First-principles data

## sulvanite-type TaCu3Se4 (P-43m, #215), neutral Cu-on-Ta antisite defect, 32-atom host supercell
HSEsol results
calculated largest energy gap near the Fermi level: 1.457 eV
calculated electronic gap between occupied and empty levels: 0.000 eV
M_tot per cell: 2 μ_B
largest local spin magnetic moment μ_spin: 0.269 μ_B
lab value: undoped TaCu3Se4 (P-43m): band gap 2.43 eV (powder, optical absorption)